Calculated properties

Ba5OS4 (space group I4) | AMSET without the carriers' screening of phonons (r2SCAN's bands fitted to HSE06's, with spin-orbit coupling) | mobility of electrons at 900 K by AMSET: 3 cm²/(V s) | peak power factor with electrons at 900 K by AMSET: 5.0 μW/(cm K²) | Seebeck coefficient with 10¹⁹ electrons per cm³ at 900 K by AMSET: -449 μV/K | peak figure of merit with electrons at 900 K for an assumed lattice: 0.32 | mobility of electrons at 900 K by AMSET along the second-best axis: 3 cm²/(V s) | rate at which polar phonons scatter electrons in the pure crystal at 900 K: 903.4 per ps
ordered Sr0.5Ca0.5P (space group P-62m) | r²SCAN | density: 2.98 g/cm³ | energy above competing phases: 48 meV/atom | cohesive energy: 3.89 eV/atom
Ga2InN3 (space group Cmc21) | r²SCAN | density: 6.50 g/cm³ | energy above competing phases: 12 meV/atom | cohesive energy: 4.20 eV/atom
hexagonal GaInO3 (space group P63/mmc) | r²SCAN | lattice thermal conductivity in its best direction at 300 K by the Boltzmann equation in r2SCAN: 24.06 W/(m K) | rise in the lattice thermal conductivity in r2SCAN at 300 K with one isotope of each element: 0.44 %
N2SrZr (space group R-3m) | G0W0 from r2SCAN (with r2SCAN's spin-orbit coupling added) | calculated least direct gap by G0W0 with spin-orbit coupling: 1.66 eV | calculated excess of the least direct gap over the band gap by G0W0 with spin-orbit coupling: 0.53 eV
MgSb4Si2Zn (space group I-4) | HSE06 | calculated least direct gap: 1.20 eV | density: 4.56 g/cm³ | energy above competing phases: 81 meV/atom
W2C (space group Pbcn), (102) surface | r²SCAN | work function: 4.83 eV [measured: W2C (phase not stated): work function = 4.58 eV (Richardson value, A = 190 A/cm2K2, thermionic emission)]
orthorhombic GeMgN2 | PBEsol | density: 4.40 g/cm³ | energy above competing phases: -243 meV/atom [measured: density = 4.41 g/cm³ (X-ray density, X-ray powder diffraction)]
GdI6K2Tl (space group C2) | r2SCAN+rVV10 | largest longitudinal piezoelectric strain coefficient: 5.6 pC/N | largest longitudinal piezoelectric stress coefficient: 0.09 C/m² | largest transverse coefficient e31,f of a clamped film: 0.06 C/m² | hydrostatic piezoelectric coefficient: 0.9 pC/N | least principal strain coefficient in a field along the polar axis: -3.0 pC/N
BSiTa4 (space group P4/mcc) | r²SCAN | volume: 14.8 Å³ per atom
Ga2MoTi3 (space group P-3m1), (11-20) surface | PBEsol | surface energy: 2.27 J/m²
BaNiF4 (space group Cmc21) | r2SCAN+U | free path beyond which half of the heat is carried at 300 K by the Boltzmann equation in r2SCAN+U: 21.6 nm | share of the heat-carrying phonons' scattering that is by four-phonon collisions at 300 K by the Boltzmann equation in r2SCAN+U: 17.7 %
hcp Hf, (10-11) surface | r²SCAN | surface energy: 1.96 J/m²
ordered BeSe0.75S0.25 (space group P-4m2) | DD-RSH-CAM with spin-orbit coupling | calculated excess of the least direct gap over the band gap by DD-RSH-CAM: 0.09 eV
Co2In4Sc3 (space group P-6) | r2SCAN+rVV10 | shear modulus: 54 GPa | Young's modulus: 136 GPa
chalcopyrite MgSiP2 (space group I-42d) | Boltzmann equation in r2SCAN | share of the lattice thermal conductivity that is tunnelling between modes at 300 K by the Boltzmann equation in r2SCAN: 1.00 % | ratio of the best direction's lattice thermal conductivity to the worst's at 300 K by the Boltzmann equation in r2SCAN: 1.02 | lattice thermal conductivity in its worst direction at 300 K by the Boltzmann equation in r2SCAN: 26.11 W/(m K) | mean width of the phonons, as a share of their frequency, at 300 K by the Boltzmann equation in r2SCAN: 0.60 % | mean lattice thermal conductivity at 300 K by the Boltzmann equation in r2SCAN: 26.50 W/(m K)
BiCl2NdO2 (space group P4mm) | r²SCAN (remark: 4f levels left out) | calculated band gap: 3.09 eV
AgAsMg (space group Pnma), (4 1 0) surface | r²SCAN | work function: 4.72 eV
O4Sr2Zr (space group P42/ncm) | HSE06 | calculated least direct gap: 5.01 eV
Ba2BiNbO6 (space group R-3) | r2SCANh | calculated band gap: 3.08 eV [measured: Ba2BiNbO6 (double perovskite, R-3): band gap = 2.8 eV (film, 300 K, UV-vis-NIR absorption)]
Al3Ge2Lu3Pt (space group P-62m) | r2SCAN+rVV10, from the optical spectrum | plasma energy of the free electrons: 3.38 eV
BaCuO6Si2 (space group I4/mmm) | r²SCAN | calculated band gap: 1.95 eV
C5N6 (space group P3221) | r2SCAN+rVV10 | density: 1.58 g/cm³ | energy above competing phases: 561 meV/atom | cohesive energy: 5.58 eV/atom
Er4Ge6Os7 (space group Im-3m) | r²SCAN | formation energy: -0.49 eV per atom
GeSb3Te6 (space group R3), (10-14) surface | r2SCAN+rVV10 | surface energy: 0.27 J/m²
BeMgP4Sn2 (space group I-4) | HSE06+D3 | formation energy: -0.31 eV per atom
Fe3Ni2 (space group P4/mmm) | r2SCAN+rVV10 | volume: 11.2 Å³ per atom
F7ScSr2 (space group P21/c), (1 0 2) surface | r²SCAN | surface energy: 0.50 J/m²
ordered Mg0.8Cd0.2Se (space group P3m1) | strained cells' stresses (r2SCAN+rVV10) | longitudinal modulus, as AMSET was given it: 73 GPa
CaO6SnTi2 (space group Amm2) | r²SCAN | volume: 12.8 Å³ per atom
Bi2O5S (space group Aem2) | r²SCAN | volume: 15.8 Å³ per atom
CuGd3O6 (space group P-1) | r2SCANh | volume: 13.3 Å³ per atom